{"compound": "gallium telluride GaTe", "system": "two-dimensional crystal", "method": "LDA", "remark": "without LO-TO splitting", "highest optical phonon frequency at Γ [cm-1]": 292}
{"compound": "GeSi2", "space_group": "C2/m", "system": "+3% biaxial strain in the (001) plane", "method": "Tersoff (force field)", "remark": "without LO-TO splitting", "highest optical phonon frequency at Γ [cm-1]": 501}
{"compound": "CuPt-ordered Ga2PAs", "space_group": "No. 160", "method": "r2SCAN+D4", "remark": "without LO-TO splitting", "highest optical phonon frequency at Γ [cm-1]": 362}
{"compound": "Co10NiIr", "space_group": "P3m1", "method": "PET-OMat-S (machine-learned potential)", "remark": "without LO-TO splitting", "highest optical phonon frequency at Γ [cm-1]": 287}
{"compound": "Ga2AsSb", "space_group": "P3m1", "system": "on the lattice of In2AsSb", "method": "PBEsol", "remark": "without LO-TO splitting", "highest optical phonon frequency at Γ [cm-1]": 189}
{"compound": "magnesium tin nitride MgSnN2", "space_group": "No. 160", "system": "+3% uniaxial strain along [0001]", "method": "PBE", "remark": "without LO-TO splitting", "highest optical phonon frequency at Γ [cm-1]": 632}
{"compound": "Fe-Pd-Pt compound Fe6PdPt", "space_group": "No. 123", "method": "PET-OMat-S (machine-learned potential)", "remark": "without LO-TO splitting", "highest optical phonon frequency at Γ [cm-1]": 268}
{"compound": "CdSiN2", "space_group": "No. 160", "system": "on the lattice of ZnSiN2", "method": "PBE", "remark": "without LO-TO splitting", "highest optical phonon frequency at Γ [cm-1]": 1192}
{"compound": "Na3P", "space_group": "Fm-3m", "method": "MACE-MPA-0 (machine-learned potential)", "remark": "without LO-TO splitting", "highest optical phonon frequency at Γ [cm-1]": 204}
{"compound": "Li2GeO3", "space_group": "No. 36", "system": "+1% biaxial strain in the (010) plane, other dimensions held", "method": "r2SCAN", "remark": "without LO-TO splitting", "highest optical phonon frequency at Γ [cm-1]": 802}
{"compound": "lithium niobite (LiNbO2)", "system": "-0.5% biaxial strain in the (0001) plane", "method": "WC", "remark": "without LO-TO splitting", "highest optical phonon frequency at Γ [cm-1]": 711}
{"compound": "Al2CO", "space_group": "No. 160", "system": "on the lattice of Ga2CO", "method": "PBE", "remark": "without LO-TO splitting", "highest optical phonon frequency at Γ [cm-1]": 696}
{"compound": "Si2N2O", "space_group": "No. 36", "system": "+2.4% biaxial strain in the (010) plane", "method": "PBEsol", "remark": "without LO-TO splitting", "highest optical phonon frequency at Γ [cm-1]": 1017}
{"compound": "ScGa3O6", "space_group": "R3", "method": "PBE", "remark": "without LO-TO splitting", "highest optical phonon frequency at Γ [cm-1]": 638}
{"compound": "strontium calcium tin oxide SrCaSn2O6", "space_group": "No. 123", "method": "PBEsol", "remark": "without LO-TO splitting", "highest optical phonon frequency at Γ [cm-1]": 786}
{"compound": "copper selenide CuSe", "space_group": "No. 129", "system": "-1.5% uniaxial strain along [100]", "method": "PBE+D3(BJ)", "remark": "without LO-TO splitting", "highest optical phonon frequency at Γ [cm-1]": 241, "measured": "unstrained CuSe (hexagonal CuSe, P63/mmc): highest zone-centre phonon = 262 cm⁻¹ (powder, micro-Raman spectroscopy)"}